DFT results

formula, space group, case, method, remark, result, measured
ordered Mg0.5Hg0.5Se, #156, holes, r2SCAN + spin-orbit coupling, "The undoped crystal's own electrons and holes change the coefficient by 10 μV/K or more up to 10¹⁸ per cm³ at 600 K and up to 10¹⁹ at 900 K, and the second set's often at heavier doping and lower temperature too. Those values, of which some even have their sign reversed, hang on the gap, and on giving electrons and holes the same relaxation time. r2SCAN usually makes a gap too narrow. HSE06 gives these bands a gap of 1.03 eV", peak relaxation-time-normalized power factor at 300 K with S at least 100 μV K⁻¹ in absolute value 6.8 ×10¹⁰ W/(m K² s), -
TeOF2, #4, -, r2SCAN and r2SCAN+rVV10, -, ε_∞ 3.24; vibrational part of the static dielectric constant 8.53; refractive index (RI) 1.80; birefringence Δn 0.044; reflectance in the transparent region below the gap 0.082; electronic polarisability 5.97 Å³ per formula unit, -
ThNi2H2, #191, -, DFT (r2SCAN), -, SC transition temperature (mu star = 0.10) 2.2 K; SC transition temperature (mu star = 0.16) 0.76 K, -
silver hexafluorotantalate, #163, holes, HSE06 + spin-orbit coupling, "The holes are so heavy that they may hop rather than move in bands, which the calculation assumes", S at carrier concentration 1e+18 cm⁻³ and T = 600 K 852 uV/K; S at carrier concentration 1e+19 cm⁻³ and T = 600 K 654 uV/K; S at carrier concentration 1e+20 cm⁻³ and T = 600 K 455 uV/K; S at carrier concentration 1e+21 cm⁻³ and T = 600 K 256 uV/K, -
CuInGa4Te8, #111, -, r2SCAN+rVV10, -, u_rms of Te along c at 298 K 0.111 Å; √⟨u_⊥c²⟩ of Te at 298 K 0.113 Å, -
MgTe6O13, R-3, -, DFT (r2SCAN), -, centre of the most intense infrared absorption band 586 cm⁻¹; intensity of the strongest infrared line 2786 km/mol; total infrared intensity 19891 km/mol; wavenumber of the highest-lying longitudinal polar phonon 808 cm⁻¹, -
zinc bisulfate, #14, -, DFT (r2SCAN), -, mean force-constant self-term for Zn 131 N/m; mean force-constant self-term for H 230 N/m; mean force-constant self-term for S 1270 N/m; mean force-constant self-term for O 412 N/m, -
PbAlIO6, #149, at a temperature of 600 K, DFT (r2SCAN), -, κ-weighted median phonon group velocity for transport along the most conductive direction 1.9 km s⁻¹; median relaxation time of heat-carrying phonons along the highest-κ direction 2.1 ps, -
ErAl3(BO3)4, R32, -, DFT (r2SCAN), -, volume 8.9 A^3/atom, "volume = 8.99 Å³/atom (296 K, diffraction)"
ZnMn2F6, P42/mnm, at 300 K, r2SCAN+U, -, 50% quantile of the κ_L-weighted phonon frequency distribution 75 cm⁻¹; 90% quantile of the κ_L-weighted phonon frequency distribution 191 cm⁻¹, -
Mg2RhIrO8, Cmmm, -, DFT (r2SCAN), -, phonon free energy F_ph(50 K) 75 meV per atom; phonon free energy F_ph(100 K) 74 meV per atom; phonon free energy F_ph(200 K) 67 meV per atom; phonon free energy F_ph(298 K) 54 meV per atom; phonon free energy F_ph(600 K) -21 meV per atom; phonon free energy F_ph(1000 K) -174 meV per atom, -
Sr3YRhO6, #167, -, DFT (r2SCAN), without LO-TO splitting, top zone-centre optical mode 578 cm⁻¹, -